DFT results

crystal & symmetry & system & measured & theory & remark & result \\
\hline
Cd2 Mg1 O6 Zn3 & P1 & - & - & DFT-r2SCAN & doubtful & static dielectric constant 9.3 \\
Pb1 Se1 Sn2 Te3 Zn1 & Amm2 & - & - & DFT-r2SCAN & - & density 6.382 g/cm³; mean distance to the nearest neighbour 2.783 Å; lattice constant a 4.406 Å; lattice constant b 11.94 Å; lattice constant c 9.614 Å; mean distance from Pb to its 2 nearest neighbours 2.885 Å \\
wurtzite Si$_{0.5}$Ge$_{0.5}$ & P6$_3$mc & at p = 2 GPa & Si0.5Ge0.5 (diamond-type random alloy, Fd-3m): highest zone-centre phonon = 490 cm⁻¹ (film, 300 K, Raman scattering) & DFT-HSE06 & without LO-TO splitting & highest zone-center phonon frequency 429 cm-1 \\
Al1 As3 Ga3 N1 & Amm2 & - & - & r2SCAN+SOC & - & density of states within about 0.2 eV of the Fermi level 0.080 states/eV per atom \\
MgZn2Se3 & P31m & - & - & mBJ & - & hole mass (harmonic mean over directions) 0.528 m_e \\
Ag1 La1 Pt4 & P$\bar{6}$m2 & - & - & SG4 & - & formation energy -0.59 eV/atom \\
C1 Cd1 N2 & R$\bar{3}$m & +3% (11$\bar{2}$0) biaxial strain & unstrained C1 Cd1 N2 (R-3m): volume = 13.10 Å³/atom (diffraction) & DFT-PBEsol & - & volume 13.5 Å³/atom \\
WPt2 & Immm & -2.25% uniaxial strain along [100] & - & BLYP & without LO-TO splitting & highest zone-center phonon frequency 166 cm-1 \\